G0W0@r2SCAN (with r2SCAN's spin-orbit coupling added) predicts that Sn2Bi2S5 (P-3m1) has a minimum vertical band gap from one-shot GW with spin-orbit coupling of 0.65 eV and a calculated energy difference between the lowest direct and fundamental quasiparticle gaps (G₀W₀ including spin–orbit coupling) of 0.23 eV. r2SCAN gives InYCaTe3 (P3m1) an average volume per atom of 34 Å³/atom. In the lab, ZrO2 (monoclinic, P21/c) shows a mean surface energy of 2.9 J/m² (surface enthalpy, hydrated surface, averaged over facets, calorimetry on nanoparticles). r2SCAN predicts that cotunnite-type ZrO2 (011) has a specific surface energy of 1.3 J/m². r2SCAN predicts that CaSrF (P4/nmm) has an enthalpy of formation of -2.1 eV/atom. a learned potential, harmonic, on a structure that the potential relaxed and DFT didn't gives CoNiGa8 (Pm-3m) a minimum optical mode frequency at Γ from a machine-learning force field (MLFF, imaginary modes negative) of -15 cm^-1, a highest Γ-point phonon frequency without LO-TO splitting (machine-learning potential) of 298 cm^-1, a minimum phonon frequency over cell-doubling q-points with a machine-learned interatomic potential (negative values denote imaginary frequencies) of -44 cm^-1, a wavenumber of the largest imaginary mode from a machine-learned force field (written as negative, 0 if absent) of -44 cm^-1 and a phonon ω_max (MLIP) of 298 cm^-1. r2SCAN+rVV10 predicts that InSnSbS5 (Pnma) (no spin) has a crystal density of 4.32 g cm⁻³ and a cohesive energy (E_coh) of 3.53 eV/atom. Boltzmann equation in PET-MAD, on a structure that the potential relaxed and DFT didn't predicts that YSe2 (C2/m) (temperature: 300) has a MLIP-BTE ⟨κ_lat⟩ at room temperature of 3.61 W/mK, a lattice thermal conductivity along the most conductive direction at room temperature from the Boltzmann transport equation with a machine-learned potential of 4.16 W/mK, a κ_L along the lowest-κ direction at room temperature (MLIP, BTE) of 3.07 W/mK, a max-to-min anisotropy ratio of the phonon thermal conductivity at room temperature from BTE calculations with a machine-learned force field of 1.35, a MLIP-BTE average κ_lat at room temperature with no isotope scattering of 3.65 W/mK and an average phonon linewidth-to-frequency ratio at room temperature from the Boltzmann transport equation with a machine-learned interatomic potential of 1.65 %. Boltzmann equation in r2SCAN gives rock-salt SrO (Fm-3m) a fraction of the phonon thermal conductivity carried by interband tunneling at 600 K (r2SCAN BTE) of 3.00 %, a lattice thermal conductivity anisotropy ratio κ_max/κ_min at 600 K (BTE, r2SCAN) of 1.00, a worst-direction phonon thermal conductivity k_ph at 600 K (Boltzmann transport, r2SCAN) of 5.91 W/mK, a mean relative spectral width of the phonon modes at 600 K from Boltzmann transport theory at the r²SCAN level of 6.80 % and an average κ_L (r2SCAN, 600 K) of 5.91 W/mK. phonons alone in r2SCAN, at 300 K predicts that Ni3GaTe2 (R3m) has a mean free path of conduction electrons at room temperature with the r2SCAN meta-GGA of 7.2 nm. r2SCAN+rVV10 gives Rb3AsTe3 (C2/c) a magnetic moment of 0.0 μ_B/atom. r2SCAN+U predicts that W3Mg2O8 (P6_3mc) has an average volume per atom of 11 Å³/atom. HSE06 predicts that CuLi3H4 (I-42m) has an enthalpy of formation of -0.3 eV/atom. r2SCAN gives CsLaSiO4 (P212121) an average volume per atom of 16 Å³/atom. Boltzmann equation in r2SCAN gives ordered PdI1.5Br0.5 (P-4) (temperature: 300) an average κ_L (r2SCAN, 300 K) of 0.69 W/mK, a worst-direction phonon thermal conductivity k_ph at room temperature (Boltzmann transport, r2SCAN) of 0.46 W/mK, a lattice thermal conductivity anisotropy ratio κ_max/κ_min at room temperature (BTE, r2SCAN) of 2.45, a mean relative spectral width of the phonon modes at room temperature from Boltzmann transport theory at the r²SCAN level of 2.19 % and a fraction of the phonon thermal conductivity carried by interband tunneling at room temperature (r2SCAN BTE) of 19.36 %. r2SCAN gives Pt3ZnO7 (Pmn2_1) an enthalpy of formation of -0.8 eV/atom. perturbation theory (r2SCAN) predicts that Sc3Cu2AgSe6 (P31m) (temperature: 900, bands: hse06, carriers: electrons, doping: 19) has an ion-clamped dielectric constant passed to AMSET of 9.9. r2SCAN+rVV10 predicts that GeTe (011) (Pnma) has a specific surface energy of 0.3 J/m². r2SCAN predicts that Ga8Rh (I4/mcm) has a magnetic moment of 0.0 μ_B/atom. r2SCAN+rVV10 gives 2H-WTe2 (P63/mmc) a κ_L along the highest-κ direction at room temperature (r2SCAN, BTE) of 26.19 W/mK. strained cells' stresses (r2SCAN) gives Ga3Hg2Cu3Ge4Te16 (P-4) (temperature: 600, bands: hse06, carriers: electrons, doping: 19) a longitudinal elastic constant c_l (input to AMSET) of 55 GPa. In experiments on PbTe (Fm-3m), the volume is 33.36 Å³/atom (120 K, diffraction). rev-vdW-DF2 predicts that PbTe (Cmcm) has an average volume per atom of 34 Å³/atom. r2SCAN+rVV10 predicts that Nb3LiSbBr3Cl4 (P3m1) has a magnetic moment of 0.0 μ_B/atom. r2SCAN+U gives NiGeB2O6 (10-14) (R-3) an ionisation energy of 7.4 eV. In the lab, SnMn2 (P63/mmc) shows a volume of 15.23 Å³/atom (diffraction). r2SCAN predicts that SnMn2 (P31m) has an average volume per atom of 18 Å³/atom.